First-principles data

Task: estimate the PET-OMAD-S (machine-learned potential) result for GeSi5 in P3m1.
Answer: average volume per atom 20.4 Å3/atom

Measurements on Fe (Im-3m) find a volume of 11.73 Å³/atom (diffraction).
Q: What does r2SCAN give for Fe (elemental iron) in Fm3̄m, cubic (remark: doubtful)?
A: The average volume per atom is 9.9 Å3/atom.

Task: estimate the rev-vdW-DF2 result for ZrN in P63/mmc (-0.5% uniaxial strain along [0001]) (remark: doubtful).
Answer: avg. Fermi velocity v_F 4.681 10⁵ m/s

Task: estimate the r2SCAN result for Ca₂ZnGe₃H₂ in Pm, monoclinic (remark: doubtful: it includes the strain energy of another functional's geometry).
Answer: enthalpy of formation -0.43 eV per atom